HSE06 hybrid DFT run on BaSrPdAg3Ga4 in I212121, orthorhombic finished: V/N = 23 Å3/atom
r2SCAN meta-GGA run on LuAgSi in P-62m finished: V/N = 19 Å3/atom
DFT-LDA run on zinc-blende HgSe finished: V/N = 28 Å3/atom; vs measured: volume 28.07 Å³/atom (diffraction)
DFT (PBEsol) run on stannite-type Cu2HgSnS4, -3% uniaxial strain along [100] finished: V/N = 21 Å3/atom
DFT (PBEsol) run on CoNi3Ge2Si2 in Pm, monoclinic finished: V/N = 12 Å3/atom
PET-OMat-S (machine-learned potential) run on V11Co in Immm, orthorhombic, -2.4% uniaxial strain along [001] finished: V/N = 13 Å3/atom
optPBE-vdW run on HfPdAg in I4mm, tetragonal, +1% uniaxial strain along [110] finished: V/N = 18 Å3/atom
r2SCAN meta-GGA run on WTiSn2Se8 in C2/m, monoclinic, +0.5% biaxial strain in the (001) plane finished: V/N = 26 Å3/atom
PET-MAD-S 1.6 (machine-learned potential) run on Ga2As2Se3Te3 in P2/m, -0.5% uniaxial strain along [010] finished: V/N = 26 Å3/atom
PET-OMat-S+D3(BJ) (machine-learned potential) run on Mg4Sn3S7 in Imm2, at 1 GPa finished: V/N = 20 Å3/atom
r2SCAN meta-GGA run on Sc3Ti5N8 in R-3m, rhombohedral, -2% uniaxial strain along [1-100] finished: V/N = 10 Å3/atom
r2SCAN meta-GGA run on ordered Sn0.5Si6.5C in P-42m, tetragonal finished: V/N = 18 Å3/atom